{"compound": "NbRu2", "space_group": "No. 227", "method": "AM05", "density of states within about 0.2 eV of the Fermi energy [states/eV per atom]": 1.233}
{"compound": "CoFe", "space_group": "R-3m", "method": "PBEsol", "remark": "doubtful", "density of states within about 0.2 eV of the Fermi energy [states/eV per atom]": 1.320, "spin polarization P close to the Fermi level [%]": -27.79}
{"compound": "Ti2Mo2CN3", "space_group": "No. 44", "system": "+6.75% shear, axes [001] and [100]", "method": "PBEsol", "density of states within about 0.2 eV of the Fermi energy [states/eV per atom]": 0.364, "E_strained − E_unstrained [meV per atom]": 25.69, "stress in shear [GPa]": 12.52}
{"compound": "AgCu3Ni2Sn2", "space_group": "No. 6", "system": "(001) plane strained biaxially by +2%", "method": "r²SCAN", "density of states within about 0.2 eV of the Fermi energy [states/eV per atom]": 0.430, "E_strained − E_unstrained [meV per atom]": 7.236, "average in-plane normal stress (+ tensile, − compressive) [GPa]": 3.875}
{"compound": "Pd3Cu3Sb2", "space_group": "No. 25", "system": "constrained to the Ag3Cu3Sb2 lattice", "method": "LDA", "density of states within about 0.2 eV of the Fermi energy [states/eV per atom]": 0.437}
{"compound": "ordered Hg0.5Cd0.5BaO2", "space_group": "No. 123", "method": "RPBE+U", "density of states within about 0.2 eV of the Fermi energy [states/eV per atom]": 0.144}
{"compound": "NbZrO4", "space_group": "No. 115", "system": "(110) plane strained biaxially by -1%", "method": "LAK", "density of states within about 0.2 eV of the Fermi energy [states/eV per atom]": 0.658}
{"compound": "perovskite SrFeO3", "measured": "ordered moment 2.7 μB (cubic perovskite, for Fe, 77 K, stoichiometric, helical order)", "method": "PBE+U", "density of states within about 0.2 eV of the Fermi energy [states/eV per atom]": 0.293, "spin polarization P close to the Fermi level [%]": 1.32, "highest spin moment of any atom [μB]": 3.862}
{"compound": "Pt", "system": "at 15 GPa", "measured": "Pt (Fm-3m) at ambient pressure: melting point 2042 K (CRC Handbook value)", "method": "r²SCAN", "density of states within about 0.2 eV of the Fermi energy [states/eV per atom]": 1.639, "average Fermi velocity [10⁵ m/s]": 4.577, "melting temperature [K]": 2263}
{"compound": "AuCuV2O4", "space_group": "No. 187", "system": "at 15 GPa", "method": "PBE", "density of states within about 0.2 eV of the Fermi energy [states/eV per atom]": 0.550, "spin polarization P close to the Fermi level [%]": 1.77, "highest spin moment of any atom [μB]": 0.391}
{"compound": "Co5Mo3", "space_group": "No. 155", "system": "constrained to the W5Mo3 lattice", "method": "AM05", "remark": "doubtful", "density of states within about 0.2 eV of the Fermi energy [states/eV per atom]": 1.355}
{"compound": "ZnAl", "space_group": "No. 166", "system": "+3% equibiaxial strain in (0001), other strain components zero", "method": "PBE+D3", "density of states within about 0.2 eV of the Fermi energy [states/eV per atom]": 0.313, "average Fermi velocity [10⁵ m/s]": 14.39, "E_strained − E_unstrained [meV per atom]": 15.41, "average in-plane normal stress (+ tensile, − compressive) [GPa]": 4.517}